First-principles data

| Crystal | Space group | Case | Theory | Remark | Result | experiment |
|---|---|---|---|---|---|---|
| Ta2CrCu | #225 | - | LAK | - | formation energy 0.22 eV per atom | - |
| ScHfIrCu | #216 | - | hybrid DFT (HSE06) | - | elastic constant C44 70.55 GPa; Poisson's ratio (Hill average) 0.338; longitudinal speed of sound in a polycrystal 4.472 km/s; transverse speed of sound in a polycrystal 2.213 km/s; elastic Debye temperature 287.3 K | - |
| C15 TaV2 | - | - | PBEsol+DMFT | - | largest lasting moment of a d shell in the paramagnet 0.222 μB; largest instantaneous moment of a d shell 1.868 μB; mass enhancement of the quasiparticles 1.166 | - |
| ScZrSi2As2 | #99 | - | r2SCAN-L | - | volume 18.3 Å³ per atom | - |
| Sr2ZnAsBi | #11 | - | PET-OMAD-S+D3(BJ) (machine-learned potential) | - | shear modulus (Hill average) 18.36 GPa; Young's modulus (Hill average) 46.33 GPa; Poisson's ratio (Hill average) 0.262; longitudinal speed of sound in a polycrystal 3.080 km/s; transverse speed of sound in a polycrystal 1.750 km/s; elastic Debye temperature 188.4 K | - |
| TaV3CN | #8 | - | HSEsol+SOC | - | computed band gap 0.00 eV | - |
| spinel Mg2GeO4 | - | -3% uniaxial strain parallel to [001] | GW (G0W0@HSE06) | - | computed band gap 6.77 eV | Mg2GeO4 (spinel, Fd-3m): optical gap 5.1 eV (film, spectroscopic ellipsometry) |
| Sc2TaTi3Fe6 | #107 | - | DFT (r2SCAN) | - | formation energy -0.11 eV per atom | - |
| ordered In0.5Ga0.5N | #115 | - | hybrid DFT (HSE06) | - | computed band gap 1.38 eV | In0.5Ga0.5N (alloy, wurtzite, P63mc): band gap 1.75 eV (film, 295 K, optical absorption) |
| Be4Te3O | #38 | - | DFT (r2SCAN) | doubtful: the cell and its end members may not have kept one structure | energy of mixing from BeO and BeTe in the P42/mnm structure 426.3 meV/atom | - |
| 1T-PtSe2 | #164 | +0.75% [11-20]/[0001] shear strain | r2SCAN+D3(BJ) | - | mean distance to the nearest neighbour 2.512 Å; shortest distance from Pt to its first shell of neighbours 2.512 Å; longest distance from Pt to its first shell of neighbours 2.514 Å | - |
| Ba2AgAu4As3 | #115 | - | DFT (r2SCAN) | - | density of states within about 0.2 eV of the Fermi level 0.296 states/eV per atom | - |